Simulation summary

Calculations on wurtzite aluminum arsenide (No. 186) with PBEsol (remark: without LO-TO splitting) yield a highest optical phonon frequency at Γ of 357 1/cm. Measurements on AlAs (zinc blende, F-43m) find a highest zone-centre phonon of 363 cm⁻¹ (Raman).

Calculations on Zr2TaHfN4 (P-6m2) with r²SCAN (remark: without LO-TO splitting) yield a highest optical phonon frequency at Γ of 654 1/cm.

Calculations on TiTaCu2 (P4/mmm) with PBEsol (remark: without LO-TO splitting) yield a highest optical phonon frequency at Γ of 222 1/cm.

With PBE, we obtain for hexagonal TaVN₂ (No. 187) (remark: without LO-TO splitting) a highest optical phonon frequency at Γ of 628 1/cm.

Calculations on hexagonal molybdenum monoboride (No. 187) with PBEsol (remark: without LO-TO splitting) yield a highest optical phonon frequency at Γ of 607 1/cm.

With GFN1-xTB (tight binding), we obtain for tetragonal B₃N₂P (No. 119) (remark: without LO-TO splitting) a highest optical phonon frequency at Γ of 989 1/cm.

Calculations on silicon-I (at 6 gigapascals) with PBEsol (remark: without LO-TO splitting) yield a highest optical phonon frequency at Γ of 538 1/cm. When Si (diamond, Fd-3m) at ambient pressure is measured, the highest zone-centre phonon is 520.2 cm⁻¹ (single crystal, 298 K, Raman scattering).

With PBEsol, we obtain for orthorhombic NbTaW₂ (No. 35) (remark: without LO-TO splitting) a highest optical phonon frequency at Γ of 217 1/cm.

With PBEsol, we obtain for perovskite potassium tantalate ((001) in-plane biaxial strain of -2.4%) (remark: without LO-TO splitting) a highest optical phonon frequency at Γ of 628 1/cm. Experimentally, unstrained KTaO3 (cubic perovskite, Pm-3m) has a highest zone-centre phonon of 838 cm⁻¹ (295 K, infrared reflectance).

Calculations on Zr2TaC2N (P-3m1) with PET-OMAD-S (machine-learned potential) (remark: without LO-TO splitting) yield a highest optical phonon frequency at Γ of 662 1/cm.

Calculations on rhombohedral Cu₂InGaO₄ (No. 166) with PBEsol (remark: without LO-TO splitting) yield a highest optical phonon frequency at Γ of 724 1/cm.

With PET-OMAD-S (machine-learned potential), we obtain for rutile zinc fluoride (No. 136) (remark: without LO-TO splitting) a highest optical phonon frequency at Γ of 501 1/cm. When it is measured, the highest zone-centre phonon is 522 cm⁻¹ (rutile, single crystal, B2g, Raman).

Calculations on rock-salt strontium selenide ((001) in-plane biaxial strain of -1.2%) with PBEsol (remark: without LO-TO splitting) yield a highest optical phonon frequency at Γ of 150 1/cm. When unstrained SrSe (Fm-3m) is measured, the zone-centre TO phonon is 141 cm⁻¹.

With r²SCAN, we obtain for TiAgAl2 (P4/mmm) (remark: without LO-TO splitting) a highest optical phonon frequency at Γ of 298 1/cm.

With PBEsol, we obtain for cubic RuCoSi (No. 216) (remark: without LO-TO splitting) a highest optical phonon frequency at Γ of 312 1/cm.

Calculations on B2 CaCd with PBEsol (remark: without LO-TO splitting) yield a highest optical phonon frequency at Γ of 151 1/cm.

With PBEsol, we obtain for zinc-blende GaSb (F-43m) (remark: without LO-TO splitting) a highest optical phonon frequency at Γ of 220 1/cm. In experiments on GaSb (F-43m), the highest zone-centre phonon is 225.6 cm⁻¹ (zinc blende, Raman scattering).

Calculations on hcp hafnium (at 1.5 gigapascals) with PBEsol (remark: without LO-TO splitting) yield a highest optical phonon frequency at Γ of 110 1/cm.

With PET-OMat-S (machine-learned potential), we obtain for tetragonal Ti₂WRu₃ (No. 123) (remark: without LO-TO splitting) a highest optical phonon frequency at Γ of 327 1/cm.

Calculations on perovskite potassium vanadium trifluoride with r²SCAN (remark: not the ground state; without LO-TO splitting) yield a highest optical phonon frequency at Γ of 487 1/cm.

With PET-OMAD-S (machine-learned potential), we obtain for cubic RhGa₃ (No. 221) (remark: without LO-TO splitting) a highest optical phonon frequency at Γ of 196 1/cm.

With PBEsol, we obtain for HfTaVC2 (R3m) (remark: without LO-TO splitting) a highest optical phonon frequency at Γ of 670 1/cm.

Calculations on L12 ZrIr₃ (No. 221) with PET-MAD-S 1.6 (machine-learned potential) (remark: without LO-TO splitting) yield a highest optical phonon frequency at Γ of 209 1/cm.

With PBEsol, we obtain for B3 beryllium selenide (at 12 gigapascals) (remark: without LO-TO splitting) a highest optical phonon frequency at Γ of 599 1/cm. Experiment gives BeSe (F-43m) a highest zone-centre phonon of 501 cm⁻¹ (film, Raman scattering).

With LDA, we obtain for rhombohedral germanium telluride (+3% (11-20) biaxial strain, out-of-plane dimension fixed) (remark: without LO-TO splitting) a highest optical phonon frequency at Γ of 133 1/cm. As measured, unstrained GeTe (rhombohedral, R3m) has a highest zone-centre phonon of 122 cm⁻¹ (A1 mode, Raman).

With RPBE, we obtain for fluorite-type AuIn₂ (remark: without LO-TO splitting) a highest optical phonon frequency at Γ of 108 1/cm.

Calculations on diamond (carbon) ((001) in-plane biaxial strain of +0.8%) with PBEsol (remark: without LO-TO splitting) yield a highest optical phonon frequency at Γ of 1297 1/cm. In experiments on unstrained C (diamond, Fd-3m), the highest zone-centre phonon is 1332 cm⁻¹ (single crystal, Raman).

With PBE, we obtain for rock-salt rubidium hydride (remark: without LO-TO splitting) a highest optical phonon frequency at Γ of 394 1/cm.

With PET-OMAD-S (machine-learned potential), we obtain for tetragonal HgCdTe₂ (No. 115) (remark: without LO-TO splitting) a highest optical phonon frequency at Γ of 146 1/cm.

With PBE+D4, we obtain for B2AsSb (P-4m2) (remark: without LO-TO splitting) a highest optical phonon frequency at Γ of 682 1/cm.

With r²SCAN, we obtain for hexagonal TiWRuC (No. 186) (remark: without LO-TO splitting) a highest optical phonon frequency at Γ of 676 1/cm.

Calculations on NbRuNiSi2 (I-4m2) with PBEsol (remark: without LO-TO splitting) yield a highest optical phonon frequency at Γ of 559 1/cm.